According to optB88-vdW, NbIr (space group P4/mmm) has a ΔEf of -0.52 eV per atom.

According to PBE+D3(BJ), Pt2Te3 (space group R-3m) ([0001] axis strained uniaxially by +2.4%) has an atomic volume of 23.6 Å^3/atom. As measured, unstrained Pt2Te3 (R-3m) has a volume of 23.54 Å³/atom (diffraction).

At the r2SCAN meta-GGA level, VTiMo2O8 (space group Pmmm) (remark: doubtful: the cell isn't fully relaxed) shows a ΔEf of -2.49 eV per atom.

At the rev-vdW-DF2 level, NbMo3S5Se3 (space group P3m1) shows an atomic volume of 19.1 Å^3/atom.